PBEsol gives La4SiGeS2 (I-4m2) a B0 of 70 GPa.

HSE06 predicts that Pb4S3Te (C2/m) has a volume per atom of 28.4 A^3/atom.

r2SCAN predicts that Ba2AuAs (R-3m) has a calculated smallest direct gap of 0.811 eV.

r2SCAN+D3(BJ) predicts that MoSbBi (I4/mmm, #139) (+0.5% biaxial strain in the (001) plane) has an electronic density of states near the Fermi level (within about 0.2 eV) of 0.513 states/eV per atom, an energy relative to the unstrained structure of 0.335 meV/atom and a direction-averaged in-plane stress σip (positive for tension) of 0.530 GPa.

PET-OMAD-S (machine-learned potential) gives α-CuInSe2 a direction-averaged lattice contribution to the thermal conductivity at 300 K of 5.642 W/(m K), a lattice thermal conductivity κ⊥ (normal to c) at 300 K of 5.576 W/(m K), a lattice thermal conductivity in the c direction at 300 K of 5.775 W/(m K) and a directionally averaged lattice thermal conductivity at 300 K without isotope scattering of 5.678 W/(m K). Experiment gives it a thermal conductivity of 3.7 W/(m K) (298 K) and a thermal conductivity of 0.086 W/(cm K) (chalcopyrite).

PET-OMat-S (machine-learned potential) gives SrLaAuSTe2 (Cmcm, #63) (+1.6% biaxial strain in the (001) plane) a volume per atom of 30.2 A^3/atom.

SevenNet-0+D3(BJ) (machine-learned potential) gives RbNaCdTe2 (I-4m2, #119) (remark: without LO-TO splitting) a highest phonon wavenumber at q = 0 (without LO–TO splitting) of 174 cm-1.

EV93 gives CdAsS2Br (C2/m, #12) (remark: doubtful) a mean electronic dielectric constant ε∞ of 7.122 and a long-wavelength index of refraction (isotropic average) of 2.669.

r2SCAN+D3(BJ)-ATM gives Sc2MgO4 (R3m) a lowest Γ-point phonon frequency excluding acoustic modes (imaginary reported as negative) of 115.5 cm-1, a mean electronic dielectric constant ε∞ of 3.807, a long-wavelength index of refraction (isotropic average) of 1.951 and a double refraction (ne − no) of -0.061.

r2SCAN gives Ru2NiAl2 (I4mm, #107) a volume per atom of 12.8 A^3/atom.

B3LYP+SOC gives Na2SrSnCl6 (R3, #146) a B0 of 21 GPa.

r2SCAN predicts that ZrTiPd (P4/nmm, #129) (-1.6% biaxial strain in the (001) plane) (remark: without LO-TO splitting) has a highest phonon wavenumber at q = 0 (without LO–TO splitting) of 296 cm-1.

r2SCAN predicts that Cu2ZnCl4 (P-42m) has a static dielectric constant of 6.2.

PBEsol gives 3R-CuAlO2 (-2% biaxial strain in the (11-20) plane) (remark: without LO-TO splitting) a highest phonon wavenumber at q = 0 (without LO–TO splitting) of 799 cm-1. As measured, unstrained CuAlO2 (rhombohedral delafossite, R-3m) has a highest zone-centre phonon of 767.2 cm⁻¹ (Raman spectroscopy).

LDA predicts that LaScGa2 (P4/mmm, #123) (remark: without LO-TO splitting) has a highest phonon wavenumber at q = 0 (without LO–TO splitting) of 206 cm-1.

PBEsol gives γ-TeO2 (P212121) (-2.4% uniaxial strain along [100]) a volume per atom of 14.8 A^3/atom. In experiments on unstrained TeO2 (P212121), the volume is 15.23 Å³/atom (diffraction).

PBEsol predicts that AgGaTeS (I212121) has a volume per atom of 25.0 A^3/atom.

r2SCAN gives TiW3 (Immm, #71) a theoretical density of 15.71 g/cm3, an average nearest-neighbour interatomic distance of 2.712 Å, an a of 3.157 Å, a b of 4.453 Å, a cell parameter along the c axis of 9.014 Å and a mean first-shell distance at the W site of 2.877 Å.

GW (G0W0 from HSE06) predicts that Sn2HfSiO6 (R3) (-3% biaxial strain in the (0001) plane) has a calculated smallest direct gap of 5.021 eV.

GAM predicts that Co3Pd (Immm) has a magnetic moment of 1.50 μ_B/atom.

WC gives Sc2Ru3Ni (R-3m, #166) an electronic density of states near the Fermi level (within about 0.2 eV) of 0.704 states/eV per atom.

r2SCAN predicts that Ag2Al2TeSe3 (Pm, #6) has a theoretical density of 4.951 g/cm3, an average nearest-neighbour interatomic distance of 2.434 Å, an a of 6.015 Å, a b of 4.191 Å, a cell parameter along the c axis of 8.438 Å and a lattice angle β of the conventional cell of 90.80 deg.

r2SCAN predicts that Ni4Zn3Al (I4/mmm, #139) (at 2.5 GPa) has an a of 3.772 Å, a cell parameter along the c axis of 12.87 Å, a theoretical density of 8.303 g/cm3, an average nearest-neighbour interatomic distance of 2.472 Å, a shortest center-to-vertex distance in the Al coordination polyhedron of 2.468 Å and a longest center-to-vertex distance in the Al coordination polyhedron of 2.667 Å.

PBEsol predicts that Sc6YGaO12 (R-3) has a Hill-averaged shear modulus GH of 75.03 GPa, a Young's modulus (Voigt–Reuss–Hill average) of 197.4 GPa, a second-order elastic constant C11 of 290.6 GPa, a second-order elastic constant C12 of 105.4 GPa, a second-order elastic constant C13 of 143.2 GPa and a second-order elastic constant C33 of 242.5 GPa.

SOGGA11 predicts that WMo5 (C2/m, #12) has a volume per atom of 15.6 A^3/atom.

PET-MAD-S 1.6 (machine-learned potential) predicts that Nb4GaC2P (P-6m2, #187) (remark: without LO-TO splitting) has a highest phonon wavenumber at q = 0 (without LO–TO splitting) of 576 cm-1.

SG4 predicts that Ti5Cu (Cmmm, #65) has a volume per atom of 15.8 A^3/atom.

AM05 gives CaCuNiGa2 (I-4m2, #119) an E_f of -0.34 eV per atom.

CHGNet 0.3.0 (machine-learned potential) predicts that LiGaSeS (I2_12_12_1, #24) (+1.5% biaxial strain in the (001) plane) has an energy relative to the unstrained structure of 0.671 meV/atom and a direction-averaged in-plane stress σip (positive for tension) of 0.324 GPa.

r2SCANh predicts that AlGa3Sb2As2 (P3m1) (at 4 GPa) has a calculated bandgap energy of 0.53 eV.

r2SCAN predicts that Ag3Pt5 (Amm2, #38) (on the lattice of Ag3Au5) has a calculated bandgap energy of 0.00 eV.

PBEsol gives GaAl2Sb3 (P3m1, #156) (at 4 GPa) a lowest Γ-point phonon frequency excluding acoustic modes (imaginary reported as negative) of 38.28 cm-1, a direction-averaged lattice contribution to the thermal conductivity at 300 K of 24.73 W/(m K), a lattice thermal conductivity κ⊥ (normal to c) at 300 K of 25.04 W/(m K), a lattice thermal conductivity in the c direction at 300 K of 24.12 W/(m K) and a directionally averaged lattice thermal conductivity at 300 K without isotope scattering of 25.28 W/(m K).